Simulation summary

Formula & Space group & Case & Functional & Remark & Calculated smallest direct gap [eV] & observed \\
\hline
orthorhombic LaLuO$_{3}$ & - & ε$_{biax}$ = -3.6% in the (100) plane, all other strains zero & HSE06@PBE & doubtful: a single step from semilocal orbitals may not be sound here & 7.512 & LaLuO3 (Pnma): optical gap = 5.6 eV (at an unstated temperature, on a single crystal) \\
RbBe$_{4}$As$_{3}$ (rubidium beryllium arsenide) & P4/mmm, No. 123 & - & BEEF-vdW & - & 0.906 & - \\
Y$_{3}$NbO$_{7}$ (yttrium niobium oxide) & Cmcm, No. 63 & - & vdW-DF3-opt2 & - & 3.152 & - \\
CuY$_{2}$PSe$_{2}$ & I-4m2, No. 119 & - & HSE06 & - & 2.171 & - \\